Simulation summary

## wurtzite GaN with Li on 8.33% of the cation sites and P on 8.33% of the cation sites, stress-free, one quasi-random Ga40Li4P4N48 cell
HSE results
remark: this method missed its lab check
calculated band gap (counting any defect levels): 2.12 eV

## H₂O⁺ + TaF₅ + 2e⁻ fragmentation channel of gas-phase TaF₅(OH₂) under electron impact
PBE0-D3(BJ)//ωB97X-D3(BJ) results
remark: not checked against measurements
Eth (thermochemical, 0 K): 13.24 eV

## the reaction Al(CH3)2Br* → Al(CH3)Br* + CH3* on Mo(111)
r²SCAN+rVV10//rev-vdW-DF2 results
remark: the same calculation in rev-vdW-DF2 missed its lab check
Ea from the adsorbed reactant: 0.50 eV
transition-state energy relative to the gas-phase reactant: -3.36 eV

## Cl⁺ fragment ion production via e⁻ + GeCl₂(C₂H₄) → GeCl(C₂H₄) + Cl⁺ + 2e⁻ in the gas phase
r²SCAN-D4//ωB97X-D3(BJ) results
remark: not checked against measurements
Eth (thermochemical, 0 K): 16.53 eV

## dissociation of adsorbed WO into adsorbed W and O on W(110)
rev-vdW-DF2 results
remark: this method puts whole depositions too far uphill
surface reaction energy ΔE, each adsorbate in its own cell: -0.54 eV

## TiSi₂ (Fddd), random distribution of titanium vacancies, 2.9 per 100 lattice sites, or 9% of the Ti sites
GGA-PBEsol results
N(EF): 0.38 states/(eV atom)

## isolated neutral Li–As atom pair, lowest electronic state found, relative to the separate atoms
scalar-relativistic PBE0 results
remark: not checked against measurements
energy relative to the separated atoms at R = 1.4 Å: 5.185 eV
energy relative to the separated atoms at R = 1.5 Å: 3.346 eV
energy relative to the separated atoms at R = 1.6 Å: 1.870 eV
energy relative to the separated atoms at R = 1.8 Å: 0.106 eV
energy relative to the separated atoms at R = 2 Å: -1.021 eV

## aqueous conversion of [Ti(C6H4O2)2(H2O)2] (octahedral, singlet, ligand bound by 4 phenolic O) to [Ti(C6H4O2)(C6H5O2)(OH)(H2O)2] (octahedral, singlet, ligand bound by 3 phenolic O, protonated at phenolic O), balanced by liquid water; ligand, in any protonation state: catecholate
ωB97M-V/SMD//B3LYP-D4 with 12 explicit outer waters and a learned potential's vibrations results
remark: not checked against measurements; unsure by about 10 kJ/mol
standard free energy change ΔG° at 25 °C: 33.0 kJ mol⁻¹

## IrSi (Pnma), (111) facet, outer planes as cut: Si/Ir/Si2/Ir at depths of 0.0/0.2/0.3/0.5 Å, axes: 5.6 × 3.3 × 6.3 Å
r²SCAN+rVV10//rev-vdW-DF2 results
remark: not checked against measurements
work function: 4.75 eV
experiment: IrSi (Pnma): work function = 5.08 eV (photoemission in UHV)

## hydrogenated amorphous silicon carbonitride (SiCN:H) with 39% H (modelled as Si36N22C28H54), reaction Si-C + CH3OH → Si-OCH3 + H-C of one molecule with one Si-C bond, at one 1.89 Å bond picked as typical, with the attacked Si bonded to 3 N and 1 C, and the leaving C to 2 H and 2 Si at angles of 107°, 110° and 115° to the bond
rev-vdW-DF2 on r²SCAN+rVV10 geometries results
remark: the same calculation in r2SCAN+rVV10 missed its lab check on reaction energies; the glass is a bond-switching model
reaction energy relative to the gas-phase molecule and the pristine glass (negative = exothermic): 0.40 eV

## the reaction TiI4* + H* → TiI3* + HI* on N/Ti-terminated TiN(100)
rev-vdW-DF2 results
remark: a lower path, on which other bonds change too, may exist; DFT didn't follow the whole path
dTS(Ti-I), breaking bond: 2.69 angstrom
I–H distance in the transition state, forming bond: 2.85 angstrom
ν‡ (magnitude of the imaginary frequency, fixed slab): 23 cm-1
net QTAIM charge on the adsorbate in the transition state: -0.44 e
ZPE difference between transition state and initial state: 0.11 eV

## H-covered Si₀.₅Ge₀.₅(100)-(2×1) in which both atoms of every dimer carry one H each, reaction Si-H* + Hf(NMe2)4 → Si-Hf(NMe2)3* + HNMe2 (Hf(NMe2)4 = tetrakis(dimethylamido)hafnium), 1.22 nm² cell, gas at 10 Pa
transition-state theory on r²SCAN+rVV10 results
remark: this method missed its lab check on sticking probabilities; a lower path may exist; one random arrangement of the alloy; with estimated vibrations
log10 of the first-order pre-exponential factor for reaction of the adsorbed species in s⁻¹ at 250 °C: 12.6
log10 of the first-order rate constant for reaction of the adsorbed species, in s⁻¹, at 250 °C: 7.3